Calculated properties

scheelite-type LuVO4 in I41/a was studied in r2SCAN+D3(BJ)-ATM, where its volume per atom equals 11.2 Å3/atom. In experiments on LuVO4 (I41/amd), the volume is 12.80 Å³/atom (298 K, diffraction).
Within optB88-vdW+U, YOsGe3 (yttrium osmium germanide) in I4mm is found to have a volume per atom of 19.8 Å3/atom.
Within PBEsol, MnFe2Ni in I4/mmm (+1% biaxial strain in the (001) plane) (remark: doubtful) is found to have a volume per atom of 10.8 Å3/atom.
ordered BaHf0.5Zr0.5O3 in Fm-3m (under 10 GPa pressure) was studied in HSE06, where its volume per atom equals 13.8 Å3/atom.
Within LDA, GaB2NSb2 in P3m1 is found to have a volume per atom of 15.9 Å3/atom.
Within r2SCAN+SOC, LaZnAl in Imm2 is found to have a volume per atom of 23.0 Å3/atom.
Within LDA, Mg2SSe in R-3m (-1% biaxial strain in the (0001) plane) is found to have a volume per atom of 18.3 Å3/atom.
Cs2Cd2SnTe4 (cesium cadmium tin telluride) in C2/m was studied in MS0, where its volume per atom equals 38.9 Å3/atom.
Sn2Si2CGe3 in Cm was studied in r2SCAN, where its volume per atom equals 21.5 Å3/atom.
Within HSE06, Li2TlCl3 (lithium thallium chloride) in Immm is found to have a volume per atom of 22.9 Å3/atom.
AgMn2InTe4 in I-42m was studied in r2SCAN, where its volume per atom equals 32.6 Å3/atom.
the Rh-Ni compound Rh2Ni in Immm was studied in vdW-DF-cx, where its volume per atom equals 12.7 Å3/atom.
Within AM05, MgCdS2 in P3m1 is found to have a volume per atom of 24.3 Å3/atom.
Within r2SCAN, Rb4AlGa3Si2Ge2 in Imm2 (+0.8% uniaxial strain along [001]) is found to have a volume per atom of 30.0 Å3/atom.
Within SG4, the Hf-Nb compound HfNb4 in C2/m is found to have a volume per atom of 18.2 Å3/atom.
ordered Sc0.2Ga0.4Al0.4N in R3m (biaxial ε_∥ = -1%, (0001) plane) was studied in HSE12, where its volume per atom equals 11.3 Å3/atom.